DFT results

crystal, symmetry, case, method, computed lowest direct bandgap [eV], measured
tetragonal PbMgO₂, "P4/nmm, #129", -, AM05, 1.854, -
antipolar orthorhombic HfO₂, -, -0.8% (001) biaxial strain, DFT (PBEsol), 3.934, unstrained HfO2 (phase not stated): smallest direct gap = 5.9 eV
GeBi2Sb2S7, P-3m1, -, HSE06@PBE, 0.854, -
rhombohedral Au₆CdZrSe₆, "R3, #146", -0.75% (0001) biaxial strain, DFT (LDA), 0.521, -
rhombohedral ordered Cd₀.₅Zn₀.₅Se₀.₅Te₀.₅, "R3m, #160", -, DFT (PBEsol), 0.645, -
trigonal ordered Mg₀.₅Zn₀.₅O, "P3m1, #156", "(0001)-plane biaxial strain: +2%, cell clamped out of plane", DFT (r2SCAN), 2.151, "Mg0.5Zn0.5O (alloy, P63mc): band gap = 4.5 eV (film)"
rhombohedral ordered In₀.₄Ga₀.₂Al₀.₄P, "R3m, #160", "uniaxially strained by +3.6% along [11̄00], zero transverse strain", r2SCAN+rVV10, 1.210, -
orthorhombic ordered Sn₀.₅Ge₀.₂₅Si₀.₂₅O₂, "Cmmm, #65", -1.5% (010) biaxial strain, DFT (PBEsol), 1.788, -
rhombohedral ordered Al₀.₅In₀.₅GaO₃, "R3, #146", -, DFT (r2SCAN), 3.623, -
hexagonal Ga₃PAs₂, "P6₃mc, #186", -, HSE06@PBE, 1.527, -
rhombohedral ordered In₀.₅Al₁.₅O₃, "R3, #146", -1.2% (0001) biaxial strain, HSE06@PBE, 5.645, -
monoclinic ordered Ga₀.₇₅Al₀.₂₅N, "Cm, #8", -, PBE0@PBE, 4.378, "Ga0.75Al0.25N (alloy, P63mc): band gap = 3.95 eV (film, 106 nm, 300 K, spectroscopic ellipsometry)"
LuCuNI, P3m1, -, hybrid DFT (HSE06), 2.583, -
monoclinic Y₃InAlN₅, "Cm, #8", -, DFT (PBEsol), 1.574, -
orthorhombic ordered Sn₀.₇₅Ge₀.₂₅O₂, "Cmmm, #65", "ε_[001] = -2%, uniaxial", HSE06@PBE, 2.493, -
orthorhombic ordered Zr₀.₇₅Ti₀.₂₅O₂, "Amm2, #38", -, DFT (LDA), 2.798, -
PbO, -, "sheet, +2% uniaxial strain along a shortest lattice vector, other dimensions held", PBE0@PBE, 4.670, -
trigonal InAl₂Sb₃, "P3m1, #156", -, rev-vdW-DF2, 0.449, -
SnHfO4, Cmmm, -, hybrid DFT (HSE06), 4.049, -
zinc blende ZnS, -, +1% (111) biaxial strain, PBE0@PBE, 3.933, "unstrained ZnS (β, F-43m): band gap = 3.6 eV (0 K)"
rhombohedral GaAlO₃, "R3m, #160", "ε_[11̄00] = -1%, uniaxial", HSE06@PBE, 3.672, "GaAlO3 (alloy, R-3c): band gap = 6.45 eV (film, XPS energy-loss onset)"
6H-SiC, -, "initial space group P63mc, form 1", DFT (PBE), 3.184, "SiC (cubic, F-43m): smallest direct gap = 6.0 eV (300 K)"
rhombohedral CaTiO₃, "R3m, #160", -, GW (G₀W₀@PBE), 4.713, "CaTiO3 (orthorhombic perovskite, Pnma): smallest direct gap = 3.5 eV (Gamma-Gamma, approximate)"
ZnTe, -, "(001)-plane biaxial strain: +1.6%, cell clamped out of plane", hybrid DFT (HSE06), 1.761, unstrained ZnTe (F-43m): band gap = 2.39 eV (2 K)